Q: What does r²SCAN give for As2GaIn2N [P3m1, trigonal]?
A: The density of states N(E) averaged over approximately EF ± 0.4 eV is 0.083 states/eV per atom.

Q: What does r²SCAN give for AsIn3PSb [Cm, monoclinic] (biaxially strained by -3.6% in the (001) plane) (remark: doubtful: the gap is so narrow that the bands may be crossed or inverted)?
A: The theoretical min. direct gap is 0.072 eV.

Q: What does GGA-PBEsol give for In3GaS6 [R3] (+1.5% biaxial strain in the (0001) plane) (remark: doubtful: the gap is so narrow that the bands may be inverted)?
A: The hole conductivity effective mass (directional harmonic mean) is 0.678 m₀.

Q: What does GGA-PBE give for rhombohedral Sb ((0001) in-plane biaxial strain of +2%, no out-of-plane cell relaxation)?
A: The E_strain is 8.478 meV/atom and the average in-plane stress (σxx + σyy)/2 (tensile > 0) is 2.066 GPa.

Q: What does PBE0@PBE give for BiLiO3 [C2/c, monoclinic] (lattice fixed to that of LiNbO3)?
A: The theoretical band gap is 3.63 eV.
When unstrained BiLiO3 (Pccn) is measured, the band gap is 1.63 eV.

Task: estimate the BLYP result for AuCu2In2Ni [P3m1, trigonal].
Answer: heat of formation 0.03 eV per atom

Task: estimate the GGA-PBE result for Ti2CN [R-3m].
Answer: lattice constant a 3.035 Å, unit cell dimension c 29.75 Å, ρ 5.110 g/cc, mean nearest-neighbour distance 2.132 Å, min. N–1NN distance 2.128 Å and maximum first-shell bond length around nitrogen 2.170 Å

Q: What does GGA-PBE give for InO4RbSi [P63, hexagonal]?
A: The theoretical min. direct gap is 2.880 eV.

Q: What does PET-OMat-S (machine-learned potential) give for MoCr2Si6 [C222]?
A: The heat of formation is -0.35 eV per atom.

Task: estimate the GW (G0W0@PBE) result for HfO8TiZr2 [I-42m, tetragonal] (biaxially strained by +2.25% in the (001) plane).
Answer: theoretical band gap 5.18 eV

Task: estimate the LDA result for PbGeSSe [Pmc21] (-1.5% biaxial strain in the (010) plane).
Answer: theoretical band gap 0.63 eV

Task: estimate the GGA-PBEsol result for Pb3S2Se [I4/mmm, tetragonal] (biaxially strained by -1% in the (001) plane) (remark: doubtful: the gap is so narrow that the bands may be crossed or inverted).
Answer: theoretical min. direct gap 0.082 eV

Task: estimate the LDA result for ordered Ge0.5Si0.5C [P-6m2, hexagonal].
Answer: volume 14.4 A^3/atom

Q: What does GGA-PBEsol give for Mn2TeSe [P3m1] (spins ferromagnetic)?
A: The lattice constant a is 4.256 Å, the unit cell dimension c is 13.92 Å, the ρ is 4.814 g/cc and the mean nearest-neighbour distance is 2.579 Å.

Q: What does GGA-PBEsol give for Ca2HfZrO6 [Fm-3m]?
A: The lowest optical-branch frequency at the BZ center (negative for an imaginary mode) is -235.1 1/cm.

Task: estimate the GGA-PBE result for 4H-CSi (initial space group P63mc) (remark: doubtful: it includes the strain energy of another functional's geometry).
Answer: heat of formation -0.24 eV per atom
Measurements on it find a formation enthalpy of -66.6 kJ/mol (4H).

Q: What does HSE06@PBE give for rock-salt CaSe [Fm-3m]?
A: The theoretical min. direct gap is 4.181 eV.
When it is measured, the smallest direct gap is 4.9 eV.

Q: What does GGA-PBE give for BiSi2Sr [P4/mmm, tetragonal] (pressurized to 0.5 GPa)?
A: The volume is 24.4 A^3/atom.

Q: What does GGA-PBEsol give for CsCl-type MnNi?
A: The density of states N(E) averaged over approximately EF ± 0.2 eV is 0.778 states/eV per atom, the Fermi-surface average of vF is 3.341 10⁵ m/s, the spin polarisation of the electronic states near the Fermi level is -64.96 % and the largest local magnetic moment (spin contribution) is 3.333 Bohr magnetons.

Task: estimate the RPBE result for LaRu2P2 [I4/mmm] (on the lattice of LaNi2P2).
Answer: density of states N(E) averaged over approximately EF ± 0.2 eV 0.450 states/eV per atom

Task: estimate the GGA-PBEsol result for MoRu2Al [Fm-3m].
Answer: density of states N(E) averaged over approximately EF ± 0.2 eV 0.907 states/eV per atom, Fermi-surface average of vF 2.546 10⁵ m/s, VRH shear modulus G 96.28 GPa, Hill Young's modulus EH 257.8 GPa, elastic modulus C11 359.3 GPa and elastic modulus C12 219.6 GPa

Task: estimate the GGA-PBEsol result for Ta2VC3 [I4/mmm].
Answer: theoretical band gap 0.00 eV

Task: estimate the GGA-PBE result for AlBi2O6Ru [Fm-3m, cubic].
Answer: density of states N(E) averaged over approximately EF ± 0.2 eV 0.413 states/eV per atom and spin polarisation of the electronic states near the Fermi level -35.02 %

Task: estimate the r2SCAN+D3(BJ) result for Mo2ReS8W [Cm, monoclinic] (uniaxial strain ε = -1.5% along [010]).
Answer: lattice constant a 25.34 Å, b-axis length 3.116 Å, unit cell dimension c 5.522 Å, ρ 6.388 g/cc, mean nearest-neighbour distance 2.388 Å and min. Re–1NN distance 2.366 Å